Cd3SSeTe [No. 44], (010) facet, 4.4 Å thick film by PBE => calculated band gap 1.63 eV
Sn [Fm-3m], (111) surface, 11.2 Å film by WC => density of states within about 0.2 eV of the Fermi level 0.554 states/eV per atom
gamma-GaSe, isolated sheet, thickness of 3 layers by HSE06@PBE => calculated smallest direct gap 2.121 eV [measured: GaSe (R3m): band gap = 2.3 eV (film, doped, 3 layers, 77 K, Scanning tunnelling spectroscopy)]
ZrSnS2Se2 [No. 10], isolated sheet, 1 layer thick by r2SCAN+rVV10+SOC => ionization potential 6.43 eV
Sc2InN3 [No. 71], (010) facet, 9.2 Å thick film by HSE06 => calculated band gap 2.38 eV
MgCuAl2 [Cmcm], (001) surface, 10.6 Å film by PBEsol => mean distance to the nearest neighbour 2.525 Å, distance between the film's outermost nuclei 9.748 Å, shortest distance between two atoms 2.465 Å
HfTiGe2O8 [Immm], neutral Hf-on-Ge antisite, 36-atom cell, from the pure elements by r2SCAN (remark: doubtful) => defect formation energy -5.42 eV
fluorite-type CoSi2 [Fm-3m], (111) surface, 12.3 Å film by r2SCAN => surface energy 1.69 J/m²
BiSc3Se2Te4, isolated sheet by LDA (remark: doubtful) => ionization potential 5.94 eV
MgHfAs2 [No. 122] by PBEsol => hole mass (harmonic mean over directions) 1.232 m_e, shear modulus (Hill average) 10.62 GPa, Young's modulus (Hill average) 29.99 GPa, elastic constant C11 69.58 GPa, elastic constant C12 49.76 GPa, elastic constant C13 51.91 GPa
Ge4InBiSb2Te10 [Pm] by PBE => volume 33.0 Å³ per atom
SnGeSSe [No. 26] by rev-vdW-DF2 => calculated smallest direct gap 0.836 eV
CrSiTe3 [No. 148], isolated sheet, thickness of 2 layers by LDA => electron affinity 4.83 eV
AlGaP2 [P-4m2] by PBEsol => volume 20.6 Å³ per atom
Al3P2As [No. 44], (010) facet, 11.7 Å thick film by PBE => electron affinity 4.40 eV
SnSiGe2O8 [No. 71] by SevenNet-l3i5+D3(BJ) (machine-learned potential) => volume 9.8 Å³ per atom
CoNiSi2 [No. 26], (010) facet, 17.2 Å thick film by PBEsol => work function 4.26 eV
Hf3ZrO8 [No. 115], neutral missing Zr atom, 48-atom supercell, referenced to the pure elements by PET-OMat-S (machine-learned potential) => defect formation energy 15.91 eV
Sn3Si3Ge10 [No. 44] by PBEsol (remark: doubtful: it includes the strain energy of another functional's geometry) => energy of formation 0.06 eV per atom
pyrite-type SnO2, (001) facet, 10.3 Å thick film by PBEsol => electron affinity 7.04 eV [measured: SnO2 (P42/mnm): electron affinity = 4.8 eV]
Si6C5Ge [P1], neutral C-on-Si antisite (site 3 of 6), 36-atom cell, from the pure elements by PBEsol => defect formation energy 3.30 eV
HfTiSi2 [No. 26], Ag-for-Ti substitution, 1 in every 8 substituted by r2SCAN+rVV10 => density of states within about 0.4 eV of the Fermi level 0.376 states/eV per atom
CuMnSe2 [No. 166] by PBE => lattice constant a 3.713 Å, lattice constant c 18.19 Å, density 6.340 g/cm³, mean distance to the nearest neighbour 2.625 Å, shortest distance between two atoms 2.624 Å
MgZn4SSe4 [R3m] by PET-OMat-S (machine-learned potential) => shear modulus (Hill average) 25.24 GPa, Young's modulus (Hill average) 65.62 GPa, elastic constant C11 94.18 GPa, elastic constant C12 36.87 GPa, elastic constant C13 31.31 GPa, elastic constant C33 105.0 GPa
Nb3MoCN2 [I4mm] by r2SCAN => lattice constant a 4.397 Å, lattice constant c 8.603 Å
wurtzite AlAs, Zn-for-Al substitution, 5.56% Zn doping by LDA => lattice constant a 3.971 Å, lattice constant c 6.566 Å, mean distance from the doped site to its 4 nearest neighbours 2.417 Å, change in volume per atom -0.286 %
PtPd, (101) slab, approximately 14 Å thick, {111} in cubic notation, with ruthenium replacing the outermost platinum by PBEsol => density of states within about 0.2 eV of the Fermi level 1.722 states/eV per atom, spin polarisation near the Fermi level 2.19 %, largest spin moment on one atom 0.182 μB
BP, (110) film, about 10 Å thick by PBE => ionization potential 5.58 eV
Zn2STe [R3m], (11-20) surface, 4.0 Å film by HSE06@PBE => calculated smallest direct gap 3.604 eV
MgSnN2 [No. 160], (11-20) facet, 6.8 Å thick film by PET-OMAD-S (machine-learned potential) => surface energy 1.42 J/m²
BaSrHfZrO6 [C2/c] by r2SCAN => mean distance from Hf to its 6 nearest neighbours 2.077 Å, mean distance from Zr to its 6 nearest neighbours 2.102 Å
alpha-quartz SiO2 [P3221], (10-10) surface, 11.4 Å film by HSE06@PBE => electron affinity 4.23 eV [measured: SiO2 (amorphous): electron affinity = 0.9 eV (300 K, approximate)]